Computed values

compound	space group	experiment	theory	remark	formation energy from the elements [eV per atom]
WTiHfSi6	P2, #3	-	PET-OMAD-S (machine-learned potential)	-	-0.55
Sn2LiSi4	Amm2, #38	-	DFT (LDA)	-	0.19
Zn2CdMgTe4	Cm, #8	-	DFT-PBEsol	-	-0.48
MgBaF2I2	Cm, #8	-	DFT-r2SCAN	-	-2.84
AgTa2Sb3	P-4m2	-	PET-OMat-S (machine-learned potential)	-	0.07
CrSrBO4	Ccc2, #37	-	PBE+U	-	-2.73
Ta3VTe8	P3m1	-	DFT-PBE	doubtful: it includes the strain energy of another functional's geometry	-0.35
GeZnO2	P4mm, #99	-	DFT (LDA)	-	-1.17
paraelectric LiNbO3	R-3c	LiNbO3 (rhombohedral, R3c): formation enthalpy -1342 kJ/mol (powder, 298 K, oxide melt solution calorimetry with thermochemical cycle)	DFT-PBEsol	-	-2.65
AgLi2Br3	C2/m, #12	-	DFT-PBE	-	-1.19
VTa3Ti4C8	C2/m, #12	-	rVV10	doubtful: it includes the strain energy of another functional's geometry	-0.73
RbAuBr4	P21/c	formation enthalpy -497.5 kJ/mol (isoperibol solution calorimetry)	DFT-PBEsol	-	-0.89
SiSn	Fm-3m, #225	-	DFT-r2SCAN	-	0.44
TiMoHfN3	Imm2, #44	-	PBE+rVV10L	doubtful: it includes the strain energy of another functional's geometry	-1.34
CdKCsSe2	P-4m2, #115	-	DFT (LDA)	-	-0.66
TaNbN2	P-6m2, #187	-	WC	doubtful: it includes the strain energy of another functional's geometry	-1.34